Simulation summary

| compound | space group | experiment | method | atomic volume [Å³ per atom] |
|---|---|---|---|---|
| tetragonal TbPd2P2 | I4/mmm | - | GGA-PBE | 16.7 |
| monoclinic Zr11Te8 | C2/m | - | r2SCAN+rVV10 | 26.8 |
| hexagonal LiBaBi | P6_3/mmc | - | HSE06+D3 | 30.9 |
| HoOsIrP2 | P4/nmm | - | r²SCAN | 15.9 |
| trigonal Na2BaO2 | P-3m1 | - | r²SCAN | 16.8 |
| trigonal Cs2Pd4In3 | P-3m1 | - | DFT-LDA | 28.0 |
| CdI2-type MgI2 | P-3m1 | volume 34.18 Å³/atom (150 K, diffraction) | r2SCAN+rVV10 | 34.3 |
| orthorhombic BaZn2O3 | Cmc2_1 | - | r²SCAN | 14.9 |
| rhombohedral HgBe12S13 | R3 | - | r²SCAN | 15.2 |
| LaMnSi | P4/nmm | - | r²SCAN | 22.2 |
| tetragonal Ca2AsBr | I4_1/amd | - | r²SCAN | 27.9 |
| orthorhombic W2SiB | Cmcm | - | r²SCAN | 12.2 |
| cubic Rb2TaSbO6 | Fm-3m | - | r²SCAN | 13.0 |
| monoclinic CuAl4Sb3Te2 | C2 | - | GGA-PBE | 29.4 |
| Ca2PbBi2O9 | R-3 | - | r²SCAN | 14.5 |
| monoclinic Mg3AlP3 | P2_1/c | - | r²SCAN | 21.6 |